Calculated properties

LaRhSi2 (No. 63) by r²SCAN => volume per atom 19.3 Å3/atom
Ni3AgSn3 (Cm) by PET-OMat-S (machine-learned potential) => lowest Γ-point phonon frequency excluding acoustic modes (imaginary reported as negative) 69.55 cm-1
BiInO3 (No. 33), +1.6% uniaxial strain along [010] by r²SCAN => calculated band-gap energy 3.43 eV
Zn2InSb2 (No. 139), -1.2% biaxial strain in the (110) plane by vdW-DF3-opt1 => volume per atom 24.0 Å3/atom
Co3Zn4 (No. 166) by PBEsol+DMFT => largest screened d-shell local moment in the paramagnetic phase 1.479 μ_B, maximum equal-time d-shell moment 1.772 μ_B, quasiparticle mass renormalisation 4.470
Zr4NiPd3Bi4 (No. 42) by SOGGA11 => N(E) within ~0.4 eV of EF 0.720 states/eV per atom
Ti5Al3 (No. 140) by GAM => magnetic moment 0.22 Bohr magnetons per atom
Sr6AgIn (I4/mmm), -0.75% uniaxial strain along [110] by GGA-PBEsol => volume per atom 40.9 Å3/atom
RhNi6Cu (No. 123) by PET-OMat-S (machine-learned potential) => Hill-averaged shear modulus GH 86.81 GPa, E_Hill 226.7 GPa, stiffness matrix element C11 265.7 GPa, stiffness matrix element C12 154.6 GPa, stiffness matrix element C13 162.7 GPa, stiffness matrix element C33 259.2 GPa
CuInBr4 (No. 82) by r2SCAN-L (remark: doubtful: it relaxed to a cell whose proportions differ from the given one's by over 8%) => directional harmonic mean hole mass ⟨1/mh*⟩⁻¹ 2.447 m_e
Ti3PO2 (P-3m1) by MACE-MPA-0 (machine-learned potential) (remark: doubtful: it relaxed to a cell whose proportions differ from the given one's by over 8%) => ΔHf -1.95 eV per atom
rock-salt LiH by PBEsol+D3(BJ) => Hill-averaged shear modulus GH 50.86 GPa, E_Hill 108.6 GPa, stiffness matrix element C11 109.9 GPa, stiffness matrix element C12 7.85 GPa, stiffness matrix element C44 50.75 GPa; vs expt.: shear modulus 35.6 GPa (powder, ultrasonic pulse-echo), Young's modulus 77.6 GPa (polycrystal, 298 K, 7Li isotope, ultrasound), C11 65.31 GPa (single crystal, 298 K, natural Li isotopes, adiabatic), C12 14.76 GPa (single crystal, 298 K, natural Li isotopes, adiabatic), C44 42.4 GPa (single crystal, ultrasonic sound velocity)
MgMnRu4Ga2 (No. 123) by PET-OMat-S (machine-learned potential) => stiffness matrix element C44 119.2 GPa, ν_VRH 0.302, longitudinal wave velocity of the polycrystalline aggregate 5.681 km s⁻¹, polycrystalline shear wave velocity 3.023 km s⁻¹, elastic-constant Debye temperature TD 418.0 K
YbPt (No. 221), +2.4% biaxial strain in the (111) plane, other dimensions held by r²SCAN => elastic strain energy 15.97 meV/atom, average in-plane normal stress (+ tensile, − compressive) 4.741 GPa
CoNi2PdGe4 (No. 6) by GGA-PBEsol => volume per atom 13.7 Å3/atom
CdAl2O4 (No. 160) by DD-r2SCANH => calculated band-gap energy 5.19 eV
GdSc2ZnN (No. 123), at 10 GPa by GGA-PBEsol => unit-cell edge length a 4.262 Å, unit cell dimension c 4.597 Å, theoretical density 6.492 g cm⁻³, mean NN distance 2.341 Å, shortest Sc nearest-neighbour distance 2.131 Å, maximum first-shell Sc–neighbour separation r_max 2.131 Å
HgZn4S3Se2 (No. 119) by HSE => calculated band-gap energy 1.91 eV
Cd3Hg2S4Se (Imm2) by GGA-PBEsol => N(E) within ~0.2 eV of EF 0.318 states/eV per atom
CuGa2S4 (No. 164) by rVV10 => theoretical density 3.847 g cm⁻³, mean NN distance 2.315 Å, unit-cell edge length a 3.678 Å, unit cell dimension c 12.20 Å, Cu-site bond length averaged over the 6 nearest neighbours 2.461 Å
Hf4Co2NiPt (No. 25) by PET-OMat-S (machine-learned potential) => ΔHf -0.61 eV per atom
TcCuF6 (R-3), +1.5% biaxial strain in the (0001) plane, other dimensions held by AM05 (remark: doubtful: the average over energy may be far from the value at the Fermi level itself, and can even change the other way) => N(E) within ~0.2 eV of EF 1.544 states/eV per atom
V4IrNi3 (R-3m), at 3 GPa by GGA-PBEsol => volume change -1.255 %
CaIrO3-type MgGeO3, at 4 GPa by HSE => calculated Eg (direct) 5.053 eV; vs expt.: MgGeO3 (Pbca) at ambient pressure: optical gap 5.68 eV (polycrystal, 295 K, diffuse reflectance)